According to GGA-PBEsol, a sheet of Sb<sub>2</sub>SeS<sub>2</sub> has a mean NN distance of 2.551 angstrom, a z<sub>max</sub> − z<sub>min</sub> of the atomic positions of 5.500 angstrom, a lattice constant a of 3.870 angstrom, a unit-cell parameter b of 10.47 angstrom, an average nearest-neighbor distance for sulfur atoms of 2.503 angstrom and an average nearest-neighbor distance for selenium atoms of 2.742 angstrom.
According to GGA-PBEsol, the (100) surface of Pt5Sn [C2/m] (12.5 Å film) has a workfunction of 5.15 eV.
According to HSE, ordered PbS<sub>0.5</sub>Se<sub>0.25</sub>Te<sub>0.25</sub> (10-10) [#166] (d<sub>slab</sub> = 3.7 Å) has a specific surface energy of 0.38 J m-2.
At the MS-B86bl level, KRh<sub>2</sub>P<sub>2</sub> [#139] shows a calculated bandgap of 0.00 eV.
According to GGA-PBEsol, a neutral Rh-on-Hf antisite in Hf3Rh2Al3 [P-62m] (24-atom cell, from the pure elements) has a ΔE<sub>f</sub> of 0.62 eV.
According to HSE, Sn5SiGe6 [P1] has a mean density of states in a window of roughly ±0.4 eV centred on E<sub>F</sub> of 0.051 states/eV per atom.
At the r²SCAN level, ordered CuHg<sub>2</sub>AlTe<sub>1.5</sub>Se<sub>2.5</sub> [#6] shows an average volume per atom of 27.4 Å³ per atom.
According to GFN1-xTB (tight binding), gallium on the germanium site (site 2 of 9) in ordered Sn<sub>0.125</sub>Ge<sub>0.5625</sub>Si<sub>0.3125</sub> [#8] (substituted fraction x = 1/27) has a mean density of states in a window of roughly ±0.4 eV centred on E<sub>F</sub> of 0.128 states/eV per atom.
According to GGA-PBEsol, a neutral missing barium atom (14-fold site) in Ba<sub>3</sub>Al<sub>5</sub> [#194] (supercell of 32 atoms) has a mean density of states in a window of roughly ±0.4 eV centred on E<sub>F</sub> of 0.540 states/eV per atom.
At the DFT-LDA level, the (100) surface of Rb2NbO3F [I4mm] (4.0 Å film) shows an E<sub>vac</sub> − E<sub>CBM</sub> of 0.68 eV.
At the r2SCAN+rVV10 level, Al<sub>2</sub>Se<sub>3</sub> [#36] shows an average volume per atom of 22.9 Å³ per atom. Measurements on Al2Se3 (Cc) find a volume of 24.63 Å³/atom (diffraction).
At the TASK level, a neutral As vacancy (site 1 of 5) in Ga6Al2P3As5 [Pm] (32-atom cell) (remark: doubtful) shows a net spin magnetization integrated over the cell of 0.333 Bohr magnetons and a highest spin magnetic moment among all atomic sites of 0.062 Bohr magnetons.
According to HSE, aluminum on the indium site (site 1 of 2) in Cu<sub>2</sub>HgIn<sub>2</sub>S<sub>5</sub> [#1] (substituted fraction x = 1/8) has a calculated largest energy gap near the Fermi level of 0.864 eV and a calculated HOMO-LUMO gap of 0.864 eV.
According to GGA-PBEsol, CrAsTe (001) [#198] (d<sub>slab</sub> = 9.4 Å) has a highest spin magnetic moment among all atomic sites of 2.941 Bohr magnetons.
According to DFT-LDA, Au<sub>14</sub>CuGe [#38] has a mean density of states in a window of roughly ±0.4 eV centred on E<sub>F</sub> of 0.326 states/eV per atom.
At the GGA-PBEsol level, Nb<sub>8</sub>Ru (101) [#139] (d<sub>slab</sub> = 6.1 Å) shows a mean density of states in a window of roughly ±0.2 eV centred on E<sub>F</sub> of 1.158 states/eV per atom.